First-principles data

crystal & symmetry & functional & result & experiment \\
\hline
trigonal SrCuTeO$_6$ & P$\bar{3}$1m & PBEsol+SOC & calculated bandgap energy 0.00 eV & - \\
CuBiW2O8 & P1 & hybrid DFT (HSE06) & calculated bandgap energy 2.19 eV & band gap = 1.97 eV (powder, band-edge photoluminescence) \\
monoclinic Mg$_2$Ni$_2$Ga$_3$ & C2/m & DFT-PBEsol & E$_{form}$ -0.38 eV atom⁻¹ & - \\
triclinic SiGe$_3$N$_4$O$_2$ & P1 & GW (G0W0 from HSE06) & calculated smallest valence-to-conduction band gap at the same k-point 6.074 eV & - \\